First-principles data

When ordered Mg₀.₂₅Cd₀.₇₅Se₀.₂₅Te₀.₇₅ (P3m1, No. 156) (-3.6% biaxial strain in the (0001) plane) is calculated with PBEsol, the cell volume per atom is 31.1 Å3/atom.
When Nb₂O₈W (Cm, No. 8) is calculated with PBEsol, the cell volume per atom is 14.0 Å3/atom.
We ran rVV10 on ordered PbSnSe₁.₅Te₀.₅ (Amm2, No. 38) and found that its cell volume per atom is 30.3 Å3/atom.
When KLiO₄Zn₃ (Cm, No. 8) (+1.5% biaxial strain in the (001) plane) is calculated with PBEsol, the cell volume per atom is 12.4 Å3/atom.
We ran N12 on AgCu2PTe4 (I-42m) and found that its cell volume per atom is 26.5 Å3/atom.
Experiment gives unstrained C4H5NO4S (P-1) a volume of 10.29 Å³/atom (150 K, diffraction). When C₄H₅NO₄S (P1̄, No. 2) (+3% biaxial strain in the (001) plane) is calculated with r²SCAN+D3(BJ), the cell volume per atom is 10.2 Å3/atom.
We ran PBEsol on Fe5Ge2 (C2/m) (no spin) and found that its cell volume per atom is 11.0 Å3/atom.
We ran PET-OMAD-S+D3(BJ) (machine-learned potential) on Al6Te2Se3S (P3m1) (+2% biaxial strain in the (0001) plane) and found that its cell volume per atom is 25.2 Å3/atom.
In experiments on PbO (P4/nmm), the volume is 19.64 Å³/atom (2 K, diffraction). When PbO (F-43m) is calculated with optB88-vdW, the cell volume per atom is 23.0 Å3/atom.
We ran r2SCAN on AlLaNi (P6̄2m, No. 189) and found that its cell volume per atom is 20.0 Å3/atom.
We ran PET-OMat-S (machine-learned potential) on CrCu₂Pd (Fm3̄m, No. 225) (remark: not the ground state) and found that its cell volume per atom is 13.8 Å3/atom.
We ran HSE06 on CoCu₃Mo₄Nb₄Ti₄ (P4̄3m, No. 215) and found that its cell volume per atom is 15.4 Å3/atom.
When ordered SnS₀.₂₅Se₀.₂₅Te₀.₅ (C2/m, No. 12) is calculated with r2SCAN, the cell volume per atom is 28.9 Å3/atom.
We ran PET-MAD-S 1.6 (machine-learned potential) on AgO₂Y (P6₃/mmc, No. 194) and found that its cell volume per atom is 16.5 Å3/atom.
When double perovskite Br₆Cs₂InNa is calculated with BEEF-vdW, the cell volume per atom is 37.5 Å3/atom.
When Ge₂Sb₂Sr (R3̄m, No. 166) is calculated with PBEsol, the cell volume per atom is 27.4 Å3/atom.
When C₂HfZr₂ (P3m1, No. 156) is calculated with PBEsol, the cell volume per atom is 15.2 Å3/atom.
We ran SevenNet-l3i5 (machine-learned potential) on Co₅Ti (F4̄3m, No. 216) and found that its cell volume per atom is 12.1 Å3/atom.
In experiments on unstrained AlTi3 (P63/mmc), the volume is 16.72 Å³/atom (300 K, diffraction). We ran SevenNet-0 (machine-learned potential) on AlTi₃ (P6₃/mmc, No. 194) (+2.4% biaxial strain in the (10-10) plane) and found that its cell volume per atom is 16.9 Å3/atom.
In experiments on InSb (F-43m), the volume is 33.85 Å³/atom (diffraction). When InSb (P42/mnm) is calculated with LDA, the cell volume per atom is 36.0 Å3/atom.
We ran PET-MAD-S 1.6 (machine-learned potential) on AlIrLiNb (P4̄2m, No. 111) (-0.8% biaxial strain in the (100) plane) and found that its cell volume per atom is 14.6 Å3/atom.
When CoRu₅Sn₆ (C2/m, No. 12) (+2.4% biaxial strain in the (001) plane) is calculated with r2SCAN (remark: doubtful), the cell volume per atom is 19.8 Å3/atom.
When Cd₂SSe₃Te₂Zn₄ (Cm, No. 8) is calculated with r2SCAN, the cell volume per atom is 26.0 Å3/atom.
When AsCl₃ (R3̄, No. 148) (at 3 GPa) is calculated with HSE06+D3, the cell volume per atom is 25.1 Å3/atom.
In experiments on ScAs (Fm-3m), the volume is 20.39 Å³/atom (diffraction). We ran mBEEF on CsCl-type ScAs (Pm-3m) and found that its cell volume per atom is 19.2 Å3/atom.
We ran r²SCAN+D3(BJ) on Bi₂Tl (P6/mmm, No. 191) and found that its cell volume per atom is 31.4 Å3/atom.
When Ba2SiOSe3 (P21/m) is calculated with SevenNet-l3i5+D3(BJ) (machine-learned potential), the cell volume per atom is 30.0 Å3/atom.
We ran PBEsol on Pd5Cu3 (P63/mcm) and found that its cell volume per atom is 13.8 Å3/atom.
When HfNbSi₂TaW (Ama2, No. 40) is calculated with PBEsol, the cell volume per atom is 16.0 Å3/atom.
Experiment gives unstrained Cr2CuSe4 (Fd-3m) a volume of 19.72 Å³/atom (293 K, diffraction). We ran PBEsol on spinel Cr₂CuSe₄ (-2.25% uniaxial strain along [111]) and found that its cell volume per atom is 18.9 Å3/atom.
We ran r2SCAN on Ba₂NiSi₂Zn₃ (P3m1, No. 156) and found that its cell volume per atom is 22.7 Å3/atom.
We ran HSE06 on CoO₃Sn (R3̄, No. 148) and found that its cell volume per atom is 11.4 Å3/atom.